First-principles data

At the PBEsol, for its lowest face level, Nb$_{5}$Se$_{8}$ in C2/m shows a surface energy of 0.07 J/m² and a work function of 5.50 eV.
According to DFT-r2SCAN, the (041) face of Ni$_{5}$IrGa$_{2}$ in Pbam has a work function of 4.83 eV.
At the DFT-r2SCAN level, Tc$_{3}$Ni$_{9}$Ga$_{3}$Al in P4/mmm shows a volume of 12.0 Å³/atom.
At the r2SCAN+rVV10 level, the (10-1) surface of BiGe3Te6 in P21/m (remark: perhaps lowered by a distortion) shows a surface energy of 0.25 J/m2.
At the r2SCAN+U level, Cr$_{6}$O$_{11}$ in P-1 shows a shear modulus of 115 GPa and a Young's modulus of 295 GPa.
At the DFT-r2SCAN level, Zr$_{3}$Zn in I4/mmm shows a bulk modulus of 96 GPa.
At the an estimate of Ce³⁺'s light (PBEsol ΔSCF and a learned potential's force constants) level, CaFe2O4-type strontium yttrate (site: Sr) shows an estimated Stokes shift of Ce³⁺ of 0.35 eV and an estimated width of each of Ce³⁺'s two emission bands at 300 K of 235 meV.
According to DFT-r2SCAN, TlBSe$_{3}$ in Cc has a density of 5.97 g/cm³, an energy above competing phases of 5 meV/atom and a cohesive energy of 3.47 eV/atom.
At the r2SCAN+rVV10 level, RhAuSn2 in P-3m1 shows a theoretical band gap of 0.00 eV.
At the DFT-r2SCAN level, the (021) surface of In2SiTe6 in C2/c shows a surface energy of 0.14 J/m2.
At the r2SCAN+rVV10 level, the (0001) surface of Pt2CuSn4 in R-3m shows a work function of 4.09 eV.
At the DFT-r2SCAN level, Ca$_{2}$Ru$_{3}$O$_{8}$ in C2/m shows a largest atomic moment of 1.18 μB, a magnetisation of 0.00 T and a lead of parallel spins over the best other order of -54 meV per magnetic atom.
According to DFT-r2SCAN, Tl$_{2}$CdTe$_{2}$ in C2/c (spin-unpolarized) has a formation energy of -0.41 eV/atom.
At the evGW0 level, sodium hexachlorohafnate in R-3 shows a theoretical band gap of 7.73 eV.
According to DFT-r2SCAN, Sr10Bi4O3 in I4/mmm has a volume of 29.5 Å³/atom.
According to DFT-r2SCAN, the (10-12) face of DyAuGe in P6$_{3}$mc has a surface energy of 1.17 J/m2.